Calculated properties

[GGA-PBEsol] cuprite (Cu₂O), +3% [110]/[001] shear strain (remark: without LO-TO splitting): highest zone-center phonon = 656 cm-1 [expt.: unstrained Cu2O (cuprite, Pn-3m): highest zone-centre phonon = 605 cm⁻¹ (single crystal, infrared reflectance with Kramers-Kronig transformation)]
[vdW-DF3-opt1] antifluorite Mg₂C (remark: without LO-TO splitting): highest zone-center phonon = 407 cm-1
[r2SCAN+D3(BJ)-ATM] Y2AlN3 [Immm], +2.4% biaxial strain in the (010) plane (remark: without LO-TO splitting): highest zone-center phonon = 563 cm-1
[GGA-PBEsol] Sc2 Te4 Ti1 [Cmmm, #65], fixed Sc₂HfTe₄ cell (remark: without LO-TO splitting): highest zone-center phonon = 242 cm-1